First-principles data

With anisotropic Eliashberg theory in r²SCAN, we obtain for Li5InB4 in P2/m a r2SCAN superconducting critical temperature from the anisotropic Eliashberg equations of 33.0 K.
With anisotropic Eliashberg theory in r²SCAN, we obtain for Cu2P in Fm-3m a r2SCAN superconducting critical temperature from the anisotropic Eliashberg equations of 0.0 K.
With anisotropic Eliashberg theory in r²SCAN, we obtain for TiAl3-type TaPd3 a r2SCAN superconducting critical temperature from the anisotropic Eliashberg equations of 0.0 K.
Calculations on CaTc2Si2 in I4/mmm with anisotropic Eliashberg theory in r²SCAN yield a r2SCAN superconducting critical temperature from the anisotropic Eliashberg equations of 8.7 K.
Calculations on Li2MgB2 in P-6m2 with anisotropic Eliashberg theory in r²SCAN yield a r2SCAN superconducting critical temperature from the anisotropic Eliashberg equations of 37.9 K.
With anisotropic Eliashberg theory in r²SCAN, we obtain for Mo2Al3B10 in P6/mmm a r2SCAN superconducting critical temperature from the anisotropic Eliashberg equations of 13.9 K.
With anisotropic Eliashberg theory in r²SCAN, we obtain for LiAl2B4 in Immm a r2SCAN superconducting critical temperature from the anisotropic Eliashberg equations of 0.0 K.
Calculations on NbGa2Al in I4/mmm with anisotropic Eliashberg theory in r²SCAN yield a r2SCAN superconducting critical temperature from the anisotropic Eliashberg equations of 0.0 K.
Calculations on CaIn2 in P6_3/mmc with anisotropic Eliashberg theory in r²SCAN yield a r2SCAN superconducting critical temperature from the anisotropic Eliashberg equations of 0.0 K.
With anisotropic Eliashberg theory in r²SCAN, we obtain for LaIrSi2 in Cmcm a r2SCAN superconducting critical temperature from the anisotropic Eliashberg equations of 3.3 K. As measured, it has a superconducting temperature of 2.03 K (oC16 (CeNiSi2 type)).
With anisotropic Eliashberg theory in r²SCAN, we obtain for Ti2NbN3 in P6_3/mmc a r2SCAN superconducting critical temperature from the anisotropic Eliashberg equations of 5.1 K.
With anisotropic Eliashberg theory in r²SCAN, we obtain for Ba2PtH6 in Fm-3m a r2SCAN superconducting critical temperature from the anisotropic Eliashberg equations of 0.2 K.
Calculations on Sr2Rh2Ir3B4 in Fmmm with anisotropic Eliashberg theory in r²SCAN yield a r2SCAN superconducting critical temperature from the anisotropic Eliashberg equations of 0.1 K.
Calculations on OsRhAs2 in Pmn2_1 with anisotropic Eliashberg theory in r²SCAN yield a r2SCAN superconducting critical temperature from the anisotropic Eliashberg equations of 2.3 K.
Calculations on LaRhH3 in Pm-3m with anisotropic Eliashberg theory in r²SCAN yield a r2SCAN superconducting critical temperature from the anisotropic Eliashberg equations of 3.0 K.
Calculations on LiTa2S4 in P-3m1 with anisotropic Eliashberg theory in r²SCAN yield a r2SCAN superconducting critical temperature from the anisotropic Eliashberg equations of 3.8 K.
Calculations on La10Dy2Al3Sn in Pm with anisotropic Eliashberg theory in r²SCAN yield a r2SCAN superconducting critical temperature from the anisotropic Eliashberg equations of 2.3 K.
With anisotropic Eliashberg theory in r²SCAN, we obtain for YIr2Si2 in I4/mmm a r2SCAN superconducting critical temperature from the anisotropic Eliashberg equations of 0.1 K. Experiment gives YIr2Si2 (P4/nmm) a superconducting temperature of 2.52 K (by heat capacity, on a polycrystal).
Calculations on NbSiAs in P4/nmm with anisotropic Eliashberg theory in r²SCAN yield a r2SCAN superconducting critical temperature from the anisotropic Eliashberg equations of 0.0 K. Experimentally, it has a superconducting temperature of 8.2 K.
With anisotropic Eliashberg theory in r²SCAN, we obtain for LiAg2Al in Fm-3m a r2SCAN superconducting critical temperature from the anisotropic Eliashberg equations of 0.0 K.
Calculations on BaIrSi3 in I4mm with anisotropic Eliashberg theory in r²SCAN yield a r2SCAN superconducting critical temperature from the anisotropic Eliashberg equations of 1.2 K.
Calculations on CaYSi4 in I-4m2 with anisotropic Eliashberg theory in r²SCAN yield a r2SCAN superconducting critical temperature from the anisotropic Eliashberg equations of 2.6 K.
Calculations on Sn4As3 in R-3m with anisotropic Eliashberg theory in r²SCAN yield a r2SCAN superconducting critical temperature from the anisotropic Eliashberg equations of 1.0 K. As measured, Sn4As3 (R-3m) has a superconducting temperature of 1.14 K (in a structure assigned to a non-centrosymmetric group, by heat capacity, on a single crystal).
Calculations on L12 LuGa3 with anisotropic Eliashberg theory in r²SCAN yield a r2SCAN superconducting critical temperature from the anisotropic Eliashberg equations of 2.3 K. When LuGa3 (Pm-3m) is measured, the superconducting temperature is 2.3 K.
Calculations on Mg2IrH2 in Cmcm with anisotropic Eliashberg theory in r²SCAN yield a r2SCAN superconducting critical temperature from the anisotropic Eliashberg equations of 0.0 K.
With anisotropic Eliashberg theory in r²SCAN, we obtain for ZrAlSi in Cmcm a r2SCAN superconducting critical temperature from the anisotropic Eliashberg equations of 0.9 K.
With anisotropic Eliashberg theory in r²SCAN, we obtain for Ti5AlC3H in P3m1 a r2SCAN superconducting critical temperature from the anisotropic Eliashberg equations of 0.7 K.
With anisotropic Eliashberg theory in r²SCAN, we obtain for HfZrCu in Ima2 a r2SCAN superconducting critical temperature from the anisotropic Eliashberg equations of 10.3 K.
With anisotropic Eliashberg theory in r²SCAN, we obtain for AgCdAl8 in R3m a r2SCAN superconducting critical temperature from the anisotropic Eliashberg equations of 0.2 K.
Calculations on Heusler MgNi2In with anisotropic Eliashberg theory in r²SCAN yield a r2SCAN superconducting critical temperature from the anisotropic Eliashberg equations of 0.0 K.
With anisotropic Eliashberg theory in r²SCAN, we obtain for Mg3GeN in Pm-3m a r2SCAN superconducting critical temperature from the anisotropic Eliashberg equations of 3.2 K.
With anisotropic Eliashberg theory in r²SCAN, we obtain for TlCu4Se3 in P4/mmm a r2SCAN superconducting critical temperature from the anisotropic Eliashberg equations of 0.0 K.